Computed values

crystal  symmetry  case  theory  remark  result  experiment
orthorhombic TeMoSe6  Pmm2, #25  -  DFT-PBE  -  D_calc 4.073 g/cc; average nearest-neighbor distance 2.460 angstrom; lattice parameter along the a axis 4.473 angstrom; unit-cell parameter b 9.722 angstrom; unit-cell parameter c 6.538 angstrom; first-shell ⟨d⟩ at the Se site 2.544 angstrom  -
rhombohedral Mg2GeSiO6  R3, #146  -  DFT-PBEsol  -  D_calc 4.381 g/cc; average nearest-neighbor distance 1.853 angstrom; lattice parameter along the a axis 4.860 angstrom; unit-cell parameter c 13.64 angstrom; average Mg-site bond length (3 nearest neighbors) 2.010 angstrom  -
alpha-PbO2-type GeO2  Pbcn, #60  -  DFT-PBEsol  -  D_calc 6.270 g/cc; average nearest-neighbor distance 1.875 angstrom; lattice parameter along the a axis 4.326 angstrom; unit-cell parameter b 5.346 angstrom; unit-cell parameter c 4.792 angstrom; d_min(Ge–any atom) 1.875 angstrom  GeO2 (amorphous): density = 3600 kg/m³
hexagonal ScB7N8  P-6m2, #187  -  PBE+D3(BJ)  -  D_calc 2.443 g/cc; average nearest-neighbor distance 1.552 angstrom; lattice parameter along the a axis 2.689 angstrom; unit-cell parameter c 25.27 angstrom; average Sc-site bond length (3 nearest neighbors) 1.552 angstrom  -
tetragonal MgGePb2N4  I-4, #82  -  DFT (LDA)  -  D_calc 7.934 g/cc; average nearest-neighbor distance 2.011 angstrom; lattice parameter along the a axis 5.131 angstrom; unit-cell parameter c 9.020 angstrom; average Pb-site bond length (4 nearest neighbors) 2.322 angstrom  -
Al8As7P  Pmm2  -  DFT-PBEsol  -  D_calc 3.542 g/cc; average nearest-neighbor distance 2.437 angstrom; lattice parameter along the a axis 4.001 angstrom; unit-cell parameter b 8.004 angstrom; unit-cell parameter c 11.29 angstrom; average P-site bond length (4 nearest neighbors) 2.397 angstrom  -
tetragonal GdOBr  P4/nmm, #129  -  DFT-PBEsol  -  D_calc 6.868 g/cc; average nearest-neighbor distance 2.553 angstrom; lattice parameter along the a axis 3.854 angstrom; unit-cell parameter c 8.243 angstrom; average Gd-site bond length (4 nearest neighbors) 2.251 angstrom  a = 3.895, c = 8.116 Å
tetragonal LaAlO3 (lanthanum aluminum oxide)  I4/mcm, #140  -  DFT-PBEsol  -  D_calc 6.564 g/cc; average nearest-neighbor distance 2.024 angstrom; lattice parameter along the a axis 5.336 angstrom; unit-cell parameter c 7.602 angstrom; d_min(Al–any atom) 1.900 angstrom  LaAlO3 (rhombohedral perovskite, R-3c): density = 6.51 g/cm³
hexagonal LaAs (lanthanum arsenide)  P63/mmc, #194  input structure: wurtzite (B4)  DFT-PBE  -  D_calc 4.909 g/cc; average nearest-neighbor distance 3.010 angstrom; lattice parameter along the a axis 5.213 angstrom; unit-cell parameter c 6.146 angstrom; d_min(La–any atom) 3.010 angstrom  -
monoclinic WCrO6 (tungsten chromium oxide)  P21/m, #11  -  rev-vdW-DF2  -  D_calc 5.644 g/cc; average nearest-neighbor distance 1.728 angstrom; lattice parameter along the a axis 3.896 angstrom; unit-cell parameter b 3.621 angstrom; unit-cell parameter c 13.84 angstrom; angle between the a and c axes of the conventional cell 90.06 degrees  -
4H-Si  P63/mmc  -  DFT-PBEsol  -  D_calc 2.332 g/cc; average nearest-neighbor distance 2.348 angstrom; lattice parameter along the a axis 3.832 angstrom; unit-cell parameter c 12.58 angstrom; average Si-site bond length (4 nearest neighbors) 2.351 angstrom  a = 3.837, c = 12.586 Å (4-layer polytype, synchrotron X-ray diffraction); Si (Fd-3m): density = 2329 kg/m³ (293 K)
cubic VPt3 intermetallic  Pm-3m, #221  -  DFT-PBEsol  -  D_calc 18.25 g/cc; average nearest-neighbor distance 2.735 angstrom; lattice parameter along the a axis 3.868 angstrom; average V-site bond length (12 nearest neighbors) 2.735 angstrom  a = 3.879 Å (diffraction)
orthorhombic Pd2GeSi  Pmn21, #31  -  DFT-PBE  -  D_calc 8.233 g/cc; average nearest-neighbor distance 2.499 angstrom; lattice parameter along the a axis 3.449 angstrom; unit-cell parameter b 5.830 angstrom; unit-cell parameter c 6.290 angstrom; average Pd-site bond length (10 nearest neighbors) 2.734 angstrom  -
orthorhombic ZrHf2Nb2N5 (zirconium hafnium niobium nitride)  Imm2, #44  -  DFT-PBE  -  D_calc 10.23 g/cc; average nearest-neighbor distance 2.228 angstrom; lattice parameter along the a axis 3.175 angstrom; unit-cell parameter b 4.516 angstrom; unit-cell parameter c 15.94 angstrom; average Hf-site bond length (6 nearest neighbors) 2.246 angstrom  -
Zr4Co7Ge6  Im-3m  -  DFT (LDA)  -  D_calc 8.771 g/cc; average nearest-neighbor distance 2.468 angstrom; lattice parameter along the a axis 7.716 angstrom; average Zr-site bond length (12 nearest neighbors) 2.754 angstrom  -
GaAlAsSb  P3m1  -  DFT-PBEsol  -  D_calc 4.713 g/cc; average nearest-neighbor distance 2.517 angstrom; lattice parameter along the a axis 4.167 angstrom; unit-cell parameter c 6.875 angstrom; average As-site bond length (4 nearest neighbors) 2.511 angstrom  -
rhombohedral Cu6InAuS4 (copper indium gold sulfide)  R-3, #148  (10-10) in-plane biaxial strain of -1.5%  DFT-PBEsol  doubtful: the cells may differ in a second way, such as a distortion that only some of them made, so their differences needn't come from the stated change  D_calc 7.191 g/cc; average nearest-neighbor distance 2.404 angstrom; shortest Cu–neighbor distance in the first coordination shell 2.343 angstrom; longest Cu bond length in the first coordination shell 2.623 angstrom; strain along the (10-10) plane normal 1.770 %  -
KSrLaTeO6  F-43m  -  DFT-PBE  -  D_calc 5.266 g/cc; average nearest-neighbor distance 2.183 angstrom; lattice parameter along the a axis 8.514 angstrom; average K-site bond length (6 nearest neighbors) 2.334 angstrom  -
trigonal Al4TeSe2S  P31m, #157  -  PBE+D3(BJ)  -  D_calc 3.477 g/cc; average nearest-neighbor distance 2.431 angstrom; lattice parameter along the a axis 6.511 angstrom; unit-cell parameter c 16.61 angstrom  -
tetragonal MoH (molybdenum hydride)  P42/mmc, #131  -  DFT-PBE  -  D_calc 8.445 g/cc; average nearest-neighbor distance 1.837 angstrom; lattice parameter along the a axis 2.965 angstrom; unit-cell parameter c 4.338 angstrom; average Mo-site bond length (4 nearest neighbors) 1.837 angstrom  -
trigonal MgGe2SnTe5  P3m1, #156  -  rev-vdW-DF2  -  D_calc 6.002 g/cc; average nearest-neighbor distance 2.935 angstrom; lattice parameter along the a axis 4.257 angstrom; unit-cell parameter c 16.32 angstrom; average Mg-site bond length (6 nearest neighbors) 2.957 angstrom  -
CsSnClI2  Pmmm  -  DFT-PBEsol  -  D_calc 4.421 g/cc; average nearest-neighbor distance 3.160 angstrom; lattice parameter along the a axis 4.514 angstrom; unit-cell parameter b 5.433 angstrom; unit-cell parameter c 8.283 angstrom; average Sn-site bond length (2 nearest neighbors) 2.717 angstrom  -
orthorhombic Co2PtNi intermetallic  Cmmm, #65  -  DFT-PBE  -  D_calc 12.53 g/cc; average nearest-neighbor distance 2.560 angstrom; lattice parameter along the a axis 5.119 angstrom; unit-cell parameter b 7.354 angstrom; unit-cell parameter c 2.618 angstrom; average Co-site bond length (12 nearest neighbors) 2.592 angstrom  -
orthorhombic CaMgAsCl  Pmm2, #25  -  DFT-PBEsol  -  D_calc 3.076 g/cc; average nearest-neighbor distance 2.638 angstrom; lattice parameter along the a axis 4.227 angstrom; unit-cell parameter b 5.246 angstrom; unit-cell parameter c 4.254 angstrom; average Cl-site bond length (4 nearest neighbors) 2.645 angstrom  -